At the r2SCAN+U level, Cs4BiCu6SbF22 (No. 6) (remark: the magnetic order is undecided) shows a net magnetic moment μ of 0.06 μB/atom.
According to DFT-r2SCAN, Ag3Mn(NO3)F6 (P1) has a density ρ of 4.93 g/cm^3, an energy above the lowest-energy combination of other phases of 9 meV per atom and a cohesive energy of 3.58 eV per atom.
At the r2SCAN with spin-orbit coupling level, CoNi (P-6m2) (spins: c) shows an energy separation between the Fermi level and the nearest Weyl or Dirac point (r2SCAN) of 0.37 eV.
According to DFT-r2SCAN, CuMgAuO2 (No. 38) has an E_f of -1.46 eV per atom.
According to vdW-DF3-opt2, Ti2Nb3Se6 (No. 193) has an E_f of -0.95 eV per atom.
According to DFT-r2SCAN, the β-TeO3(01-15) surface has a surface energy per unit area of 1.56 J/m².
At the DFT-r2SCAN level, Ca4SnO5 (P-3m1) shows an E_f of -2.65 eV per atom.
According to DFT-r2SCAN, Mg2WFe (No. 129) has an E_f of 0.06 eV per atom.
According to DFT-PBEsol, PtGa2 (No. 142) has an atomic volume of 16.7 Å³/atom. Measurements on PtGa2 (Fm-3m) find a volume of 17.21 Å³/atom (diffraction).
At the DFT-r2SCAN level, ZrNbN3 (No. 161) shows a density ρ of 6.14 g/cm^3, an energy above the lowest-energy combination of other phases of 44 meV per atom and a cohesive energy of 6.67 eV per atom.
At the DFT-r2SCAN level, the (01-12) surface of MnCo2Ga5 (R-3m) shows a work function φ of 4.35 eV.
At the r2SCAN+rVV10 level, ScIrTe3 (No. 148) shows a density ρ of 7.98 g/cm^3, a cohesive energy of 4.61 eV per atom and a N(EF) of 0.097 per eV per atom.
At the r2SCAN+rVV10 level, TlGaSe2 (No. 92) shows a shear modulus of elasticity of 9 GPa and a Young's modulus E of 25 GPa.
At the r2SCAN+U level, Sr8V6O19 (C2) shows a largest atom-resolved magnetic moment of 1.39 μ_B, a μ_0M_s of 0.00 T and an energy gain of the FM state over the most stable alternative spin configuration of -13 meV per magnetic atom.
At the DFT-r2SCAN level, Nb4Si (No. 131) shows a net magnetic moment μ of 0.00 μB/atom.
At the DFT-r2SCAN level, ScTiCo2 (No. 225) shows a largest atom-resolved magnetic moment of 1.29 μ_B, a μ_0M_s of 0.21 T and a magnitude of the spin polarisation of the Fermi-level density of states of 75 %.
At the DFT-r2SCAN level, Al2Hf3N5 (No. 156) shows a density ρ of 8.36 g/cm^3, an energy above the lowest-energy combination of other phases of 494 meV per atom, a cohesive energy of 6.33 eV per atom and a N(EF) of 0.34 per eV per atom.
According to DFT-r2SCAN, CaMg3Nb5 (No. 107) has a density ρ of 4.98 g/cm^3, an energy above the lowest-energy combination of other phases of 130 meV per atom, a cohesive energy of 4.29 eV per atom and a N(EF) of 0.73 per eV per atom.
According to r2SCAN+U, CsFeO2 (Ima2) has a net magnetic moment μ of 0.00 μB/atom.
At the DFT-r2SCAN level, Y2Cr3Sn5 (No. 128) shows a largest atom-resolved magnetic moment of 3.61 μ_B, a μ_0M_s of 0.00 T, a magnitude of the spin polarisation of the Fermi-level density of states of 0.00 % and an energy gain of the FM state over the most stable alternative spin configuration of -95 meV per magnetic atom.
At the DFT-r2SCAN level, BaRu2O5 (No. 156) shows an E_f of -1.69 eV per atom.
According to r2SCAN+rVV10, Ni3GeS5 (No. 164) has an energy above the lowest-energy combination of other phases of 22 meV per atom.
According to DFT-r2SCAN, Ba2HfReN5 (P21/c) has a calculated Eg of 1.62 eV.
At the DFT-r2SCAN level, CoPd2CuGe2 (No. 31) shows a density ρ of 9.74 g/cm^3, an energy above the lowest-energy combination of other phases of 82 meV per atom, a cohesive energy of 4.31 eV per atom and a N(EF) of 0.24 per eV per atom.
According to DFT-r2SCAN, Au2RuO5 (No. 38) has a density ρ of 8.49 g/cm^3, an energy above the lowest-energy combination of other phases of 77 meV per atom, a cohesive energy of 3.88 eV per atom and a N(EF) of 0.21 per eV per atom.
At the DFT-r2SCAN level, Lu3CuO5 (P21/c) shows an E_f of -3.25 eV per atom.
At the DFT-r2SCAN level, the La2Pd17(11-20) surface (No. 166) shows a surface energy per unit area of 1.43 J/m².
At the DFT-r2SCAN level, MgMo2O7 (No. 2) shows a density ρ of 4.26 g/cm^3, an energy above the lowest-energy combination of other phases of 72 meV per atom and a cohesive energy of 5.54 eV per atom.
According to DFT-r2SCAN, Cu2MoO4F2 (Pbcn) has a net magnetic moment μ of 0.00 μB/atom.
At the r2SCAN+rVV10 level, Cu3AgPO2 (No. 1) shows a density ρ of 6.52 g/cm^3, an energy above the lowest-energy combination of other phases of 74 meV per atom, a cohesive energy of 4.35 eV per atom and a N(EF) of 0.17 per eV per atom.
At the r2SCAN+U level, AlMo5O9 (No. 13) shows an E_f of -2.09 eV per atom.
According to DFT-HSE06, Co2MnO5(OH) (No. 31) has a calculated Eg of 0.50 eV.